Calculated properties

Calculations on aluminium sulphide (Al₂S₃) [R-3c] with derived from a search for surface states (r²SCAN) yield a surface-to-bulk band gap ratio (semilocal DFT) of 79 %.

With r2SCAN, we obtain for MnPd15S16 [C2/m] (remark: the magnetic order is undecided) a net magnetization of 0.13 Bohr magnetons per atom.

Calculations on a (010)-oriented surface of Fe₂Co₃NiGaSi [Pmn2₁] with r2SCAN (remark: on (010), O next to Fe, H to Co, Fe and Ni) yield a ΔE‡_diss from H₂O(g) (r²SCAN) of 0.23 eV, a dissociation barrier of adsorbed H₂O (r2SCAN) of 0.74 eV and a r2SCAN TS energy for H₂O dissociation relative to the gas-phase molecule and clean surface of 0.23 eV.

Calculations on a (331)-oriented surface of ZrZn₄ [Fm-3m] with r2SCAN yield a surface energy σ of 1.58 J m⁻².

Calculations on W17FeSi36 [P4/mmm] with r2SCAN yield a crystallographic density Dx of 9.65 g/cm3, an energy above the convex hull of competing phases of 23 meV atom⁻¹, a crystal binding energy relative to isolated atoms of 5.99 eV atom⁻¹ and a density of states at the Fermi energy of 0.07 per eV per atom.

With r2SCAN, we obtain for LiCuSc₂Se₄ [P2₁/m] a crystallographic density Dx of 4.68 g/cm3, an energy above the convex hull of competing phases of 45 meV atom⁻¹ and a crystal binding energy relative to isolated atoms of 4.47 eV atom⁻¹.

With r2SCAN, we obtain for Ta₆Au₃N₂ [C2/m] a mean linear thermal expansion coefficient at 300 K within the full quasi-harmonic approximation (r2SCAN) of 9.2 ppm/°C and a degree of cancellation of the positive thermal expansivity contribution by negative-γ phonon modes at T = 300 K (r2SCAN meta-GGA) of 0.00 %.

Calculations on the (013) surface of Ni4GeSi [P21/m] (no spin) with r2SCAN yield a surface energy σ of 1.69 J m⁻².

Calculations on Li₂MgSi₂Te₂Se₄ [P1] with HSE06 yield a calculated bandgap energy of 2.61 eV.

With r2SCAN, we obtain for a (001)-oriented surface of Y₂ThNi₂ [C2/m] (nonmagnetic calculation) a vacuum work function of 3.26 eV.

Calculations on a (110)-oriented surface of Nb₁₀O₂₃ [C2/m] with r2SCAN yield a vacuum work function of 3.99 eV.

With r²SCANh, we obtain for Ca₇PtGe₁₆O₄₀ [Pm] a net magnetization of 0.00 Bohr magnetons per atom.

Calculations on Cs₂MgSnSe₂S₂ [P2₁2₁2] with PBEsol yield a B0 of 22 GPa.

With r2SCAN, we obtain for a (320)-oriented surface of ZnBeO₂ [Pna2₁] a surface energy σ of 1.28 J m⁻².

With r2SCAN, we obtain for ThW₆S₈ [R-3] a net magnetization of 0.00 Bohr magnetons per atom.

With r2SCAN, we obtain for Cd2Ir2O7 [Fd-3m] a B0 of 191 GPa.

With r2SCAN, we obtain for nickel(II) niobate (NiNb₂O₆) [P4₂/mnm] a calculated bandgap energy of 2.23 eV. In the lab, NiNb2O6 (columbite-type orthorhombic, Pbcn) shows a band gap of 2.2 eV.

Calculations on a (0001)-oriented surface of Ho₃Er₃Ta₄B₂₀ [P6/mmm] with r²SCAN+rVV10 yield a surface energy σ of 3.25 J m⁻².

Calculations on germanium(IV) sulfide (GeS₂) [Ibam] with HSE06+D3 yield a volume of 24.7 Å³ per atom. Measurements on GeS2 (I-42d) find a volume of 22.88 Å³/atom (diffraction).

Calculations on a (211)-oriented surface of Nb₃Re [Fm-3m] with r2SCAN yield a surface energy σ of 2.95 J m⁻².

With PBEsol, we obtain for LuMn₂₆Co₂₇ [Pm-3m] a B0 of 218 GPa.

Calculations on NaAu₄In₂ [I4/mmm] with r2SCAN yield a calculated bandgap energy of 0.00 eV.

With r2SCAN, we obtain for Sc₂Zr₁₀Ga₄C₇I [R-3m] a volume of 16.6 Å³ per atom.

Calculations on HfTi3N4 [Pm-3m] with r2SCAN yield a net magnetization of 0.00 Bohr magnetons per atom.